DFT results

As measured, Ga0.6Al0.4As (alloy, F-43m) has a band gap of 1.92 eV (film, 296 K, band-edge photoluminescence peak energy, composition by AES). the ordered Ga0.6Al0.4As (100) surface [I-4m2] (slab thickness = 6.0 Å) was studied in DFT-PBEsol (remark: doubtful: the gap is so narrow that the bands may be crossed or inverted), where its computed direct band gap equals 0.670 eV. Within DFT-HSE06, the (100) surface of CaAg2SnS4 [I-42m] (15.3 Å film) is found to have a computed direct band gap of 2.374 eV. Measurements on bulk CaMoO4 (I41/a) find a band gap of 4.76 eV (single crystal, optical absorption edge). Within WC, the (001) surface of scheelite-type CaMoO4 [I41/a] (11.3 Å film) is found to have a computed direct band gap of 3.324 eV. the Sn2Si5C (010) surface [Cm] (slab thickness = 3.9 Å) was studied in DFT-HSE06, where its computed direct band gap equals 0.967 eV. When GaTe0.5Se0.5 (alloy, monoclinic, C2/m) is measured, the band gap is 1.8 eV (nanostructure, photoluminescence). Within DFT (LDA), a 2D sheet of ordered GaTe0.5Se0.5 [C2/m] (3 monolayers) is found to have a computed direct band gap of 0.774 eV. The (010) surface of YbTaO4 [P2/c] (10.7 Å film) was studied in DFT-HSE06 (remark: 4f levels left out), where its computed direct band gap equals 5.867 eV. A 2D sheet of SbAsTe3 [C2/m] (2 monolayers) was studied in HSE03, where its computed direct band gap equals 0.619 eV. Within DFT-HSE06, the ordered Cd0.5Zn0.5Se0.75Te0.25 (11-20) surface [R3m] (slab thickness = 10.5 Å) is found to have a computed direct band gap of 2.097 eV. A 2D sheet of BiSc2SbTe6 [Pm] (1-layer slab) was studied in r2SCAN+D3(BJ), where its computed direct band gap equals 1.356 eV. Experiment gives bulk ScNbO4 (monoclinic wolframite-type, P2/c) a band gap of 4.8 eV (powder, UV-vis diffuse reflectance). Within HSE12s, the (110) surface of ScNbO4 [C2/m] (11.1 Å film) is found to have a computed direct band gap of 5.461 eV. Within BLYP, ordered Hf0.5Ti0.5S2 [P2_1] is found to have a computed direct band gap of 0.700 eV. Within DFT-HSE06, Cs2PdS2 [Immm] is found to have a computed direct band gap of 2.620 eV and a hole effective mass (harmonic mean over directions) of 1.240 m₀. Within sX-LDA, the AlLiRb2F6 (11-20) surface [P-3m1] (slab thickness = 8.8 Å) is found to have a computed direct band gap of 7.862 eV. Experimentally, bulk RuP4 (r, CdP4 type, P21/c) has a band gap of 0.38 eV (powder, 300 to 500 K, thermal gap, twice the resistivity activation energy, resistivity vs temperature). Within DFT-HSE06, the (010) surface of alpha-RuP4 [P21/c] (9.3 Å film) is found to have a computed direct band gap of 1.217 eV. Within DFT-HSE06, the (11-20) surface of LiLuTe2 [P-3m1] (6.3 Å film) is found to have a computed direct band gap of 2.162 eV. Experimentally, bulk In2O3 (bixbyite, Ia-3) has a band gap of 2.9 eV. The (11-20) surface of corundum-type In2O3 [R-3c] (11.0 Å film) was studied in PBEsol+D3, where its computed direct band gap equals 0.599 eV. Within DFT-HSE06, the Ga2InB2Sb5 (11-20) surface [R3m] (slab thickness = 8.2 Å) is found to have a computed direct band gap of 0.890 eV. the VCuRb2S4 (010) surface [Fddd] (slab thickness = 6.6 Å) was studied in DFT-HSE06, where its computed direct band gap equals 2.547 eV. A thin (110)-oriented layer of ScRbO2 (~10 Å thick, indexed on the ordered crystal's axes, outermost Rb replaced by Cs) was studied in HISS, where its computed direct band gap equals 4.383 eV. Within DFT-HSE06, the (001) surface of Mg3MoN3 [Cmcm] (4.4 Å film) is found to have a computed direct band gap of 0.693 eV. Within DFT-HSE06, the RbO4Br (100) surface [Pnma] (slab thickness = 14.1 Å) is found to have a computed direct band gap of 5.732 eV. The (11-20) surface of KAuCl2 [P63/mmc] (7.4 Å film) was studied in DFT-PBEsol, where its computed direct band gap equals 3.504 eV. CsO [Cmce] was studied in DFT-r2SCAN, where its computed direct band gap equals 2.281 eV. Within rVV10, a 2D sheet of Ga2InTe3 [Cm] (2 monolayers) is found to have a computed direct band gap of 0.978 eV.